DFT results

compound	space group	system	theory	remark	result	expt.
rubidium magnesium chloride (RbMgCl3)	Pm-3m	neutral Cl vacancy, simulation box of 40 atoms	DFT-LDA	-	theoretical maximum gap around the Fermi energy 3.120 eV; theoretical energy of the lowest unoccupied state relative to the highest occupied state 0.000 eV	-
SrCu2O4	I4_1/a	S dopant on an O site, 1 in every 16 substituted	DD-RSH-CAM	-	theoretical maximum gap around the Fermi energy 2.278 eV; theoretical energy of the lowest unoccupied state relative to the highest occupied state 2.278 eV	-
ordered Cd0.5Hg0.25Zn0.25Te	Amm2	Se dopant on a Te site (next to 2 Cd and 2 Hg), 1 in every 16 substituted	HSE06 hybrid DFT	-	theoretical maximum gap around the Fermi energy 1.062 eV; theoretical energy of the lowest unoccupied state relative to the highest occupied state 1.062 eV	-
ordered Sn0.75Ge0.25SSe	-	neutral Se vacancy (site 1 of 4) in a sheet, simulation box of 36 atoms	SCAN+rVV10	-	theoretical maximum gap around the Fermi energy 0.710 eV; theoretical energy of the lowest unoccupied state relative to the highest occupied state 0.710 eV	-
Li2MnBr5	Cm	Ni substituting for Mn, 1 in 4	HSE12	-	theoretical maximum gap around the Fermi energy 1.407 eV; theoretical energy of the lowest unoccupied state relative to the highest occupied state 1.407 eV; cell spin magnetic moment 3 Bohr magnetons; maximum local spin moment 4.069 Bohr magnetons	-
Ba2UCu2S5	C2/m	-	HSE06 hybrid DFT	doubtful	theoretical maximum gap around the Fermi energy 1.440 eV	-
BeZnSe2	Pmc21	neutral Se vacancy (site 2 of 2), 32-atom cell	GAM	-	theoretical maximum gap around the Fermi energy 2.121 eV; theoretical energy of the lowest unoccupied state relative to the highest occupied state 2.121 eV	-
ordered Ga0.5Al0.5As0.875Sb0.125	Cm	neutral Al vacancy (site 4 of 4), simulation box of 32 atoms	DFT (PBEsol)	-	theoretical maximum gap around the Fermi energy 0.410 eV; theoretical energy of the lowest unoccupied state relative to the highest occupied state 0.000 eV	-
ordered In0.75Ga0.25P0.75As0.25	Amm2	-	rev-vdW-DF2	-	theoretical maximum gap around the Fermi energy 0.295 eV; theoretical energy of the lowest unoccupied state relative to the highest occupied state 0.295 eV	-
cinnabar (mercury sulfide)	-	C dopant on a S site, 1 in every 12 substituted	r2SCAN+D3(BJ)	-	theoretical maximum gap around the Fermi energy 1.000 eV; theoretical energy of the lowest unoccupied state relative to the highest occupied state 0.294 eV	undoped HgS (α (cinnabar, hexagonal), P3121): band gap 2.0 eV
ordered Rb0.5Li0.5Cl	P4/nmm	neutral Li self-interstitial, simulation box of 32 atoms	HSE06 hybrid DFT	-	theoretical maximum gap around the Fermi energy 5.957 eV; theoretical energy of the lowest unoccupied state relative to the highest occupied state 0.000 eV	-
Pb4SnZnTe6	P1	neutral Pb vacancy (site 3 of 4), 36-atom cell	HSE06 hybrid DFT	-	theoretical maximum gap around the Fermi energy 0.954 eV; theoretical energy of the lowest unoccupied state relative to the highest occupied state 0.000 eV	-
SbBO3	-	atomically thin sheet	DFT (PBEsol)	-	theoretical maximum gap around the Fermi energy 3.490 eV; theoretical energy of the lowest unoccupied state relative to the highest occupied state 3.490 eV	-
RbLi2SbSe4	I-42m	-	r2SCAN meta-GGA	-	theoretical maximum gap around the Fermi energy 1.736 eV; theoretical energy of the lowest unoccupied state relative to the highest occupied state 1.736 eV	-
baddeleyite-type TaNO	-	Ca dopant on a Ta site, 1 in every 8 substituted	BEEF-vdW	doubtful: the cells may be in different spin or electronic states, so their differences needn't come from the stated change	theoretical maximum gap around the Fermi energy 1.447 eV; theoretical energy of the lowest unoccupied state relative to the highest occupied state 0.000 eV	undoped TaNO (P21/c): band gap 2.25 eV (powder, optical)
orthorhombic silicon diselenide	-	-	HISS	-	theoretical maximum gap around the Fermi energy 3.038 eV; theoretical energy of the lowest unoccupied state relative to the highest occupied state 3.038 eV	SiSe2 (phase not stated): band gap 2.4 eV